DFT results

At the rigid-ion Morse (force field) level, Mg6ZnO7 (space group R-3m) (+2.4% biaxial strain in the (0001) plane) shows an elastic strain energy of 11.23 meV atom⁻¹ and a mean in-plane stress (negative in compression) of 7.614 GPa. According to GGA-PBEsol, the tungsten molybdenum nitride W4Mo3N7 (space group #187) (P-6m2-type order, 14% pairs of dissimilar atoms) has an average DOS within approximately ±0.4 eV of the Fermi level of 0.519 states/eV per atom and a relative energy taking the P-6m2 atomic ordering with 21% unlike-species pairs as zero of 3.819 meV atom⁻¹. According to MACE-MPA-0 (machine-learned potential), γ-MoC (space group P-6m2) (+0.5% uniaxial strain along [0001]) has an elastic strain energy of 0.468 meV atom⁻¹ and a σ (uniaxial, tension positive) of 2.911 GPa. According to GGA-PBE, a sheet of InSe has a unit-cell edge length a of 4.085 Å, an average distance from each atom to its closest neighbor of 2.682 Å, a separation of the outermost nuclei along the surface normal of 5.380 Å, a shortest center-to-vertex distance in the In coordination polyhedron of 2.682 Å and a longest In bond length in the first coordination shell of 2.826 Å. At the r²SCAN+rVV10 level, RuIr3Si8 (space group C2/m) shows a mean atomic volume of 15.1 Å^3/atom. At the GGA-PBE level, the chromium gallium boride Cr3GaB4 (space group #47) shows an E_f of -0.34 eV per atom. According to GGA-PBE, CuPF4 (space group #166) (remark: doubtful) has an orientationally averaged effective hole mass (harmonic average) of 2.160 m0. Experimentally, MgB2SnO6 (R-3) has a volume of 9.55 Å³/atom (diffraction). According to r²SCAN, dolomite-type MgB2SnO6 has a mean atomic volume of 9.6 Å^3/atom. According to LDA, TiHfCN (space group #123) (uniaxial strain ε = +1.6% along [001]) has an average DOS within approximately ±0.2 eV of the Fermi level of 0.311 states/eV per atom and a ⟨vF⟩ of 6.349 10⁵ m/s. According to GGA-PBEsol, MnHgSSe (space group #156) has a unit-cell edge length a of 4.146 Å, a lattice constant c of 6.705 Å, a crystallographic density Dx of 6.099 g/cm3, an average distance from each atom to its closest neighbor of 2.445 Å, a shortest center-to-vertex distance in the S coordination polyhedron of 2.347 Å and a longest S bond length in the first coordination shell of 2.561 Å. According to MACE-MPA-0 (machine-learned potential), MnSbO3 (space group #160) (-3% isotropic strain within the (0001) plane) has a mean atomic volume of 12.7 Å^3/atom. According to GGA-PBEsol, ZnSeO3 (space group Pbca) (+0.75% uniaxial strain along [100]) (remark: doubtful) has a conduction-band effective mass of 0.95 m0. At the PET-OMat-S (machine-learned potential) level, ordered Ga0.5Al0.5N (space group #156) (-0.5% isotropic strain within the (0001) plane) shows a mean atomic volume of 11.1 Å^3/atom. At the MACE-MPA-0 (machine-learned potential) level, intermetallic Hf2Ag (space group #139) shows a wavenumber of the lowest-lying optical phonon at the Brillouin zone centre (negative if imaginary) of 104.5 cm⁻¹. At the r²SCANh level, MnSe2O6 (space group #14) (uniaxial strain ε = -1.5% along [001]) shows a maximum site-projected spin moment of 2.903 μ_B. At the PET-MAD-S 1.6 (machine-learned potential) level, BaY2Zr (space group P-6m2) shows a C44 of 6.91 GPa, a Poisson's ratio (Voigt–Reuss–Hill average) of 0.335, a polycrystalline longitudinal sound velocity of 2.997 km/s, a polycrystalline transverse sound velocity of 1.492 km/s and a Debye temperature ΘD from the average sound velocity of 153.8 K. At the PBE+D3(BJ) level, ordered MoSe1.5Te0.5 (space group #164) shows a mean atomic volume of 20.7 Å^3/atom. At the LDA level, Cd5Zn5S2Te8 (space group #8) (+2% isotropic strain within the (100) plane) shows a theoretical minimum vertical band gap of 0.296 eV. At the WC level, half-Heusler TaFeSb shows an incompressibility of 190 GPa. At the r²SCAN level, L10 NiCu (-1.6% isotropic strain within the (001) plane) (remark: without LO-TO splitting) shows a maximum zone-center phonon frequency (no LO-TO splitting) of 288 cm⁻¹. At the GGA-PBEsol level, KLiH2Se2 (space group P-4m2) shows an E_f of -0.53 eV per atom. At the AIREBO (force field) level, ST12 carbon (remark: doubtful: it relaxed to a cell whose proportions differ from the given one's by over 8%) shows a ΔE vs. the cubic diamond phase of 1055 meV atom⁻¹. According to LDA, Zn4GeSiO8 (space group #156) has a conduction-band effective mass of 0.29 m0. At the r²SCAN level, Zr2Ge2SeO (space group P4mm) (on the lattice of Zr2Ge2SO) (remark: doubtful) shows an average DOS within approximately ±0.2 eV of the Fermi level of 0.083 states/eV per atom.